CuPt3 (#65) | r²SCAN | electron-phonon coupling constant λ: 0.288 | electronic MFP λe (T = 300 K): 10.90 nm
RhB (#71) | r²SCAN | electron-phonon coupling constant λ: 0.664 | electronic MFP λe (T = 300 K): 4.494 nm
Li2RhSb (F-43m) | GGA-PBEsol (remark: doubtful: two programs disagree under PBEsol) | electron-phonon coupling constant λ: 0.511
RhIrLa (#74) | r²SCAN | electron-phonon coupling constant λ: 0.315 | electronic MFP λe (T = 300 K): 6.385 nm
CoZnSi (P21/m), on the lattice of CoAlSi | r²SCAN | electron-phonon coupling constant λ: 0.247 | electronic MFP λe (T = 300 K): 8.580 nm
AlPdCuZr (#216), in the ZrIrPdAl lattice | r²SCAN | electron-phonon coupling constant λ: 0.590 | electronic MFP λe (T = 300 K): 4.125 nm
Al7Ag (#2) | r²SCAN | electron-phonon coupling constant λ: 0.473 | electronic MFP λe (T = 300 K): 13.22 nm
Au2PtTi (#63) | r²SCAN | electron-phonon coupling constant λ: 0.406 | electronic MFP λe (T = 300 K): 4.805 nm
PtCu2Ag (#40) | r²SCAN | electron-phonon coupling constant λ: 0.138 | electronic MFP λe (T = 300 K): 28.52 nm
Ta3ZrC4 (#65) | r²SCAN | electron-phonon coupling constant λ: 0.781 | electronic MFP λe (T = 300 K): 4.395 nm
Zr3Al (Pmmn) | r²SCAN | electron-phonon coupling constant λ: 0.627 | electronic MFP λe (T = 300 K): 2.274 nm
PtWTaTi (#216) | r²SCAN | electron-phonon coupling constant λ: 0.607 | electronic MFP λe (T = 300 K): 3.123 nm
AuCaBa3 (#221) | r²SCAN | electron-phonon coupling constant λ: 0.211 | electronic MFP λe (T = 300 K): 9.168 nm
Ag2V2C (#166) | r²SCAN (remark: doubtful) | electron-phonon coupling constant λ: 0.634
AlMo5 (#65), in the Nb5Al lattice | r²SCAN | electron-phonon coupling constant λ: 0.922 | electronic MFP λe (T = 300 K): 1.940 nm
ZnPdLaCa (#216) | r²SCAN | electron-phonon coupling constant λ: 0.556 | electronic MFP λe (T = 300 K): 4.384 nm
TaVC (#11), in the TiTaC lattice | r²SCAN | electron-phonon coupling constant λ: 0.228 | electronic MFP λe (T = 300 K): 8.143 nm
Si7C (#38), -1% equibiaxial strain in (010) | GGA-PBEsol (remark: doubtful) | electron-phonon coupling constant λ: 0.153 | electronic MFP λe (T = 300 K): 14.71 nm
RuWNbTi (#47) | r²SCAN | electron-phonon coupling constant λ: 0.329 | electronic MFP λe (T = 300 K): 12.51 nm
V2TaGe6 (#21), in the TaNb2Ge6 lattice | r²SCAN | electron-phonon coupling constant λ: 0.807 | electronic MFP λe (T = 300 K): 2.619 nm
InIr2Mg (#225) | GGA-PBEsol | electron-phonon coupling constant λ: 0.113 | electronic MFP λe (T = 300 K): 34.57 nm
AlWTi (#63) | r²SCAN | electron-phonon coupling constant λ: 0.565 | electronic MFP λe (T = 300 K): 4.399 nm
In (#139), -0.8% [110] uniaxial strain | r²SCAN | electron-phonon coupling constant λ: 1.215 | electronic MFP λe (T = 300 K): 7.152 nm; vs lab value: unstrained In (I4/mmm): electron–phonon coupling constant 0.69 (by McMillan's formula, inverted McMillan formula from Tc and the Debye temperature)
InCu4Ca (#216) | GGA-PBEsol | electron-phonon coupling constant λ: 0.313 | electronic MFP λe (T = 300 K): 9.518 nm